At the LAK level, Al2GaSb3 (Imm2) shows a computed VBM–CBM gap of 1.24 eV. At the vdW-DF-cx level, a (11-20)-oriented ordered TiSe0.5S0.5 surface (P-6m2) (6.6 Å thick) shows a DOS near EF (about ±0.2 eV) of 0.718 states/eV per atom. At the r²SCAN level, L11 CuPt (R-3m) (remark: doubtful) shows a DOS near EF (about ±0.4 eV) of 0.456 states/eV per atom. At the PBE level, a (110)-oriented B1 BaSe surface (9.4 Å thick) shows a surface energy of 0.57 J m-2. According to PBEsol, the (11-20) surface of MgHgSeTe (R3m) (11.1 Å film) has an IP of 5.38 eV. According to PBE0@PBE, 2H-SnS2 has a computed smallest valence-to-conduction band gap at the same k-point of 3.280 eV. In the lab, it shows a smallest direct gap of 2.88 eV (CdI2 type, single crystal, forbidden direct transitions, optical absorption). At the PBEsol level, the (110) surface of LiBi (P4/mmm) (4.7 Å film) shows a work function Φ of 3.48 eV. At the PET-OMat-S (machine-learned potential) level, the (001) surface of HfPdSi (Pnma) (3.8 Å film) shows a surface energy of 2.00 J m-2. According to LDA, a neutral S-on-Zr antisite in ZrS2 (P-3m1) (under -4.5% of biaxial strain in the (0001) plane, 27-atom cell, S-rich) (remark: doubtful: it includes the strain energy of another functional's geometry) has an E_form of 1.02 eV. At the PET-MAD-S 1.6 (machine-learned potential) level, NbC (P63/mmc) shows a V/N of 11.4 A^3/atom. As measured, NbC (Fm-3m) has a volume of 11.16 Å³/atom (diffraction). At the PW91 level, the Sc_Ti defect (site 2 of 3) in ordered TiPtGe0.75Si0.25 (Amm2) (1 out of 8) (remark: doubtful: it includes the strain energy of another functional's geometry) shows a substitution energy E_sub of -0.16 eV. According to PBE+D3, a (11-20)-oriented ordered Cd0.5Zn0.5Se0.5Te0.5 surface (R3m) (4.3 Å thick) has a computed smallest valence-to-conduction band gap at the same k-point of 2.239 eV. According to r²SCAN+rVV10, a (001)-oriented MoW2Si6 surface (C222) (13.2 Å thick) has a work function Φ of 4.27 eV. At the LDA level, a (11-20)-oriented AlGaNAs surface (R3m) (3.5 Å thick) shows an IP of 5.56 eV. According to rev-vdW-DF2, the Cl_Se defect (next to 3 Nb) in NbMoSe4 (P-6m2) (25% Cl doping) has a unit-cell parameter a of 3.314 angstrom, a c-axis lattice parameter of 13.01 angstrom, a ⟨dNN⟩ (dopant site, 3-fold coordination) of 2.531 angstrom and a volume change per atom of -2.637 %. At the PBE level, the Zn_In defect in ordered In0.5Al0.5Sb (Pmm2) (1 out of 8) shows a DOS near EF (about ±0.4 eV) of 0.384 states/eV per atom.